HISS run on Yb2Au2Pb in P4/mbm, #127 finished: mean density of states in a window of roughly ±0.4 eV centred on E_F = 0.362 states/eV per atom
DFT-r2SCAN run on Ag2SnSSe2 in Cmc21, (010) surface, 3.6 Å film finished: E_vac − E_CBM = 4.1 eV
ωB97X run on Li2HfTiRh2Pb2 in P-4m2 finished: median of the energy distribution of optical transitions = 7.766 eV
MS1 run on Ca2LaInSeS3 in Pm, #6 (remark: doubtful: the gap is so narrow that the bands may be inverted) finished: effective mass of electrons = 0.61 m₀
DFT-HSE06 run on Sc2CoSi2 in P4/mbm, (100) surface, 12.2 Å film (remark: doubtful: it includes the strain energy of another functional's geometry) finished: γ_surf = 1.9 J/m²
HSEsol run on SrLa4Se5 in I4/mmm, (110) surface, 6.0 Å film (remark: doubtful: it includes the strain energy of another functional's geometry) finished: γ_surf = 0.5 J/m²
PET-OMat-S (machine-learned potential) run on ScNiCu in I4mm, #107, (110) surface plane, 9.0 Å thick finished: γ_surf = 1.2 J/m²
DFT-HSE06 run on GeSi8C in Cm, #8, substitutional Al impurity at the Ge site, substituted fraction x = 1/4 finished: theoretical energy separation between the highest filled and lowest empty states = 0.000 eV
rev-vdW-DF2 run on PbHfO3 (lead hafnate) in R-3, #148, (11-20) surface plane, 5.6 Å thick finished: E_vac − E_CBM = 2.7 eV
r2SCAN+D3(BJ) run on Y2PtGa2 in C2/m, #12 finished: ΔE_f = -1.0 eV/atom
DFT-r2SCAN run on Ba2TiRuO6 in Fm-3m, #225 finished: V/N = 13 Å³ per atom
r2SCAN+D3(BJ)-ATM run on Hf3S3Se2Te in P3m1, Br substituting for Te, 1 in 4 finished: substitution energy = -0.9 eV
DFT (LDA) run on Li2CdSiSeS2Te in P1 finished: theoretical band gap E_g = 1.6 eV
WC run on KCaBr3 (potassium calcium bromide) in R-3, #148, (11-20) surface plane, 7.6 Å thick finished: ionisation energy = 6.7 eV
DFT-PBEsol run on Ni12AlSi3 in P4/mmm, #123, substitutional Pt impurity at the Ni site (site 3 of 5), doped with 4.17% platinum finished: mean density of states in a window of roughly ±0.4 eV centred on E_F = 0.779 states/eV per atom
rVV10+SOC run on YTiPt in P-62m, #189 finished: theoretical band gap E_g = 0.0 eV
DFT-HSE06 run on Lu4Te3S3O in C2 finished: theoretical band gap E_g = 1.7 eV
HISS run on CsFeMo2O8 in P-3m1 (remark: not the ground state) finished: theoretical widest gap in the density of states around E_F = 4.506 eV, theoretical energy separation between the highest filled and lowest empty states = 4.506 eV, maximum spin magnetic moment on a single atom = 4.273 Bohr magnetons
rMS-RPBEl run on In2GaSb3 in P3m1, #156, neutral In-on-Sb antisite (site 4 of 6), 36-atom host supercell, chemical potentials taken from the elemental phases (remark: doubtful: it includes the strain energy of another functional's geometry) finished: E_f = 1.3 eV
DFT-r2SCAN run on Yb3AuIn3Ge2 in P-62m, #189 finished: V/N = 23 Å³ per atom [experiment: volume = 22.77 Å³/atom (293 K, diffraction)]
r2SCAN+D3(BJ) run on Ga3PAsSb in P-4m2, #115, neutral P-on-As antisite, 24-atom supercell finished: theoretical widest gap in the density of states around E_F = 0.658 eV, theoretical energy separation between the highest filled and lowest empty states = 0.658 eV
DFT-HSE06 run on TaMoN in P4/nmm, #129, substitutional Sb impurity at the Mo site, doped with 12.5% antimony finished: mean density of states in a window of roughly ±0.4 eV centred on E_F = 0.189 states/eV per atom
DFT-r2SCAN run on Ca5Mg in P-6m2, #187, (11-20) surface plane, 3.8 Å thick finished: mean distance to the closest neighbouring atom = 3.636 Å, film thickness t from the outermost nuclear positions = 2.225 Å, separation of the closest pair of atoms = 3.357 Å
rVV10 run on W2SeTe3 in Pm, #6 (remark: without LO-TO splitting) finished: ω_max(Γ) = 262 1/cm